[GGA-PBEsol] GeSi3 [P3m1]: lattice constant a = 3.861 angstrom, lattice constant c = 19.16 angstrom
[GW (G0W0@PBE)] vacancy-ordered double perovskite K2TiCl6: calculated bandgap = 4.62 eV
[GGA-PBE] (10-10) trigonal ReRu surface [P-3m1], 4.8 Å thick: E_surf = 2.88 J m⁻²
[GGA-PBEsol] Pt2GeSi, (100)-cut slab, thickness ≈ 7 Å, indexed as {110} in the underlying tetragonal cell, Zr substituted for the outermost Ge: average DOS within approximately ±0.2 eV of the Fermi level = 0.390 states/eV per atom
[GGA-PBEsol] monoclinic Mg2Cd3Te5 [Cm]: lattice constant a = 7.935 angstrom, lattice parameter b = 4.582 angstrom, lattice constant c = 18.82 angstrom
[GGA-PBE] CdZn3S2Se2 [P3m1], Al substituting for Zn (next to 4 S), 16.7% Al: calculated ε(lowest unoccupied) − ε(highest occupied) = 0.000 eV, calculated maximum gap around the Fermi energy = 0.201 eV
[PET-OMAD-S (machine-learned potential)] Hf2ZrSe4S2, sheet: mixing enthalpy ΔH_mix with respect to Hf2ZrSe6 and Hf2ZrS6 in the same 2D structure = -1.815 meV per atom
[r²SCAN] (11-20) wurtzite AlSb surface [P63mc], 8.7 Å thick: E_vac − E_CBM = 3.79 eV; vs experiment: AlSb (zincblende, F-43m): electron affinity 3.65 eV
[r²SCAN] rhombohedral K4ZnP2 [R-3m], neutral zinc vacancy defect, 28-atom supercell: total spin magnetic moment of the cell = 2 Bohr magnetons, maximum atom-resolved spin moment = 0.294 Bohr magnetons
[r²SCAN] CrB-type ThIr: lattice constant a = 3.920 angstrom, lattice parameter b = 11.44 angstrom, lattice constant c = 4.182 angstrom
[GGA-PBE] (110) orthorhombic PtCuAl4 surface [Cmme], 6.7 Å thick: workfunction = 4.43 eV
[GGA-PBE] PdSbSe [P213], (001) surface, 12.6 Å film (remark: doubtful: it includes the strain energy of another functional's geometry): E_surf = 0.43 J m⁻²
[r²SCAN] (11-20) trigonal Al2NP surface [P3m1], 8.7 Å thick: E_vac − E_CBM = 3.69 eV
[GGA-PBEsol] beta-MoO3 (remark: doubtful): formation enthalpy = -1.98 eV/atom; vs experiment: MoO3 (Pnma): formation enthalpy -744.5 kJ/mol (powder, combustion calorimetry)
[GGA-PBEsol] RuCo3Ni2 [Pmmm]: total magnetic moment per atom = 0.95 μB/atom
[optB88-vdW] Ge2SSe [Pmc21]: calculated smallest direct gap = 1.331 eV; vs experiment: Ge2SSe (alloy, Pnma): smallest direct gap 1.38 eV (polarised absorption and photoreflectance)
[LDA] orthorhombic NiCu2 [Immm], neutral nickel vacancy defect, 27-atom simulation cell, Cu-rich chemical potentials (remark: doubtful: it includes the strain energy of another functional's geometry): ΔE_f = 1.42 eV
[LDA] InSb, (110)-cut slab, roughly 9 Å in thickness, outermost Sb sites occupied by N: mean nearest-neighbor separation = 2.354 angstrom, height difference Δz between the highest and lowest atoms = 5.248 angstrom, nearest-neighbour separation between a substitutional atom and the host film = 2.112 angstrom
[r²SCAN] (0001) C40 CrSi2 surface, 12.7 Å thick (remark: doubtful): workfunction = 4.18 eV; vs experiment: CrSi2 (P6222): work function 3.7 eV
[GGA-PBEsol] monoclinic GeSi3O8 [C2], neutral oxygen self-interstitial, relative to the pure elements, supercell of 24 atoms: ΔE_f = 1.78 eV
[GGA-PBEsol] stannite-type Cu2ZnSnSe4, iodine replacing selenium, 1/20 substitution (remark: doubtful: it includes the strain energy of another functional's geometry): energy of substitution = 0.12 eV
[HSE06@PBE] trigonal CdHgS2 [P3m1]: calculated smallest direct gap = 1.050 eV
[GGA-PBEsol] (10-10) trigonal TaNbN2 surface [P-3m1], 7.5 Å thick: mean nearest-neighbor separation = 2.140 angstrom, vertical distance between the film's topmost and bottommost nuclei = 6.247 angstrom, minimum interatomic distance = 2.073 angstrom
[WC] NiCu4, (001) film, about 11 Å thick ({311} on the underlying cubic axes), with Fe for the outermost Cu: total magnetic moment per atom = 0.69 μB/atom